Computed values

At the r2SCAN level, a H-for-O substitution (H_O) (next to 2 Ca and 4 Sr) in strontium calcium oxide Sr3CaO4 (Pm-3m) (1 in 16) shows a unit-cell edge length a of 5.089 Å, a ⟨d_NN⟩ (dopant site, 6-fold coordination) of 2.648 Å and a volume change per atom of 0.412 %. At the PBEsol level, a (10-10) film of intermetallic Pd4Cu3Ga2 (about 7 Å thick (on the ordered crystal's own axes)) shows a unit-cell edge length a of 4.185 Å, a length of lattice vector b of 7.884 Å, a mean nearest-neighbour distance of 2.490 Å and a separation of the outermost nuclei along the surface normal of 5.801 Å. At the r2SCAN level, Hf5Ti2C7 (C2/m) shows a unit-cell edge length a of 5.588 Å, a length of lattice vector b of 3.226 Å and a cell parameter along the c axis of 18.48 Å. At the HSE06 level, Sr2BN2F (Pnma) shows a unit-cell edge length a of 9.860 Å, a length of lattice vector b of 3.909 Å and a cell parameter along the c axis of 10.23 Å. Experimentally, Sr2BN2F (Pnma) has a = 9.891 Å (single crystal, single-crystal diffraction, on the paper's own axes). At the r2SCAN level, HfCrCN (P4/mmm) shows a unit-cell edge length a of 3.166 Å and a cell parameter along the c axis of 4.348 Å. According to r2SCAN, Ag2ZnAsS4 (I-4) has a unit-cell edge length a of 5.775 Å, a cell parameter along the c axis of 10.65 Å, a theoretical density of 4.529 g/cm3, a mean nearest-neighbour distance of 2.390 Å and a mean separation ⟨d⟩ between sulfur and its 4 closest neighbors of 2.441 Å. According to HSE06, Ti5HfN4O6 (Cm) has a unit-cell edge length a of 9.912 Å, a length of lattice vector b of 3.854 Å and a cell parameter along the c axis of 9.858 Å. At the r2SCAN level, a Sb-for-Te substitution (Sb_Te) (next to 6 Pb) in SnPb3Se2Te2 (R3m) (1 in 8) shows a unit-cell edge length a of 4.439 Å, a cell parameter along the c axis of 44.02 Å, a ⟨d_NN⟩ (dopant site, 6-fold coordination) of 3.146 Å and a volume change per atom of -0.578 %. According to r2SCAN, a Mg-for-Ag substitution (Mg_Ag) in lanthanum silver antimonide La5Ag2Sb (I4/mcm) (1 in 8) has a unit-cell edge length a of 8.643 Å, a cell parameter along the c axis of 13.41 Å, a ⟨d_NN⟩ (dopant site, 9-fold coordination) of 3.328 Å and a volume change per atom of 0.457 %. At the r2SCAN level, the calcium platinum palladium silicide Ca2Pt3PdSi4 (C222) shows a unit-cell edge length a of 5.939 Å, a length of lattice vector b of 5.940 Å and a cell parameter along the c axis of 9.852 Å. According to r2SCAN, a W-for-Sc substitution (W_Sc) (12-fold site) in scandium oxide Sc4O (Pm-3m) (1 in 32) has a unit-cell edge length a of 4.526 Å, a ⟨d_NN⟩ (dopant site, 12-fold coordination) of 3.082 Å and a volume change per atom of -1.702 %. At the r2SCAN level, an I-for-Se substitution (I_Se) (6-fold site) in calcium zirconium selenide Ca6ZrSe8 (I4/mmm) (1 in 16) shows a unit-cell edge length a of 8.362 Å, a cell parameter along the c axis of 11.83 Å, a ⟨d_NN⟩ (dopant site, 6-fold coordination) of 3.105 Å and a volume change per atom of 1.209 %.